First-principles data

zinc-blende gallium nitride(110) slab (space group F-43m, No. 216), 9.6 Å thick film
functional: GGA-PBE
mean nearest-neighbour (NN) spacing: 1.925 Å
film thickness measured between the outermost atomic centers: 8.107 Å
shortest interatomic distance: 1.862 Å

ε-Cu₃Sn(100) slab (space group Pmmn, No. 59), 8.5 Å thick film
functional: GGA-PBEsol
WF: 4.69 eV

trirutile cobalt tantalate(001) slab, 18.0 Å thick film
functional: GGA-PBEsol
WF: 5.36 eV

ZnO (zinc oxide), (11-20) surface, 6.6 Å thick film
functional: GGA-PBE
mean nearest-neighbour (NN) spacing: 1.927 Å
film thickness measured between the outermost atomic centers: 4.955 Å
shortest interatomic distance: 1.887 Å

theta-aluminum oxide, nitrogen on the oxygen site (N_O) (site 2 of 3), 8.33% N doping
functional: HSE06@PBE
calculated occupied-unoccupied gap: 3.450 eV
net spin magnetization integrated over the cell: 1 μB
maximum site-projected spin moment: 0.279 μB

Li₂GeO₃ (lithium metagermanate) (space group Cmc2₁, No. 36), (110) surface, 9.5 Å thick film
functional: RPBE
remark: doubtful: it includes the strain energy of another functional's geometry
surface energy per unit area: 0.90 J/m^2

TiVS₂(010) slab (space group Pmc2₁, No. 26), 11.6 Å thick film
functional: GGA-PBEsol
surface energy per unit area: 1.84 J/m^2

TiSi2TaC4 (space group P3m1)
functional: GGA-PBE
a-axis lattice constant: 3.227 Å
unit-cell parameter c: 10.81 Å

ZrHf₃O₈ (space group Pmmm, No. 47)
functional: GGA-PBEsol
a-axis lattice constant: 3.209 Å
b-axis length: 6.815 Å
unit-cell parameter c: 6.822 Å

C15 HfZn₂ (space group Fd-3m, No. 227), zirconium on the hafnium site (Zr_Hf), 1 out of 8
functional: LDA
remark: doubtful
mean density of states in a window of roughly ±0.4 eV centred on EF: 0.915 states/eV per atom

ScAl₃N₄ (space group Pm-3m, No. 221), neutral nitrogen vacancy defect (Vac_N) (next to 6 Al), supercell size: 32 atoms, reference: pure elements
functional: PBE+D2
remark: doubtful: it includes the strain energy of another functional's geometry
energy of formation: 5.73 eV

Pb₂SSe(11-20) slab (space group R-3m, No. 166), 8.5 Å thick film
functional: GGA-PBEsol
surface energy per unit area: 0.35 J/m^2

AlAs (aluminum arsenide)
functional: PET-OMAD-S (machine-learned potential)
volume: 22.9 A^3/atom
expt.: volume = 22.67 Å³/atom (diffraction)

SnO₂ (tin dioxide), slab cut parallel to the (100) plane, ≈12 Å thick, O → S substitution at the outermost O sites
functional: GGA-PBEsol
remark: doubtful
WF: 6.08 eV

zinc-blende gallium bismuthide(110) slab, 6.7 Å thick film
functional: GGA-PBEsol
surface energy per unit area: 0.43 J/m^2

beta-gallium(III) oxide (space group C2/m, No. 12), fluorine on the oxygen site (F_O) (site 3 of 3), 1 out of 18
functional: r²SCAN
ΔE_sub: 1.13 eV